Computed values

When monoclinic TaAsP [C2/m, no. 12] is calculated with r²SCAN, the mean atomic volume is 17 Å3/atom. As measured, the (10-10) surface of ZnO (P63mc) has an ionisation energy of 7.82 eV ((10-10) face). When a wurtzite zinc oxide(10-10) slab [P6<sub>3</sub>mc, no. 186] (11.2 Å slab) is calculated with HSE, the E<sub>vac</sub> − E<sub>VBM</sub> is 6.9 eV. When a sheet of Sb2OS2 [C2/m] (2 layers) is calculated with r2SCAN+D3(BJ) (remark: doubtful), the harmonic average of the effective mass of holes over crystal directions is 1.240 m_e. We ran GGA-PBE on monoclinic Lu<sub>2</sub>TaNbO<sub>8</sub> [P2, no. 3] and found that its ΔH<sub>f</sub> is -3.3 eV per atom.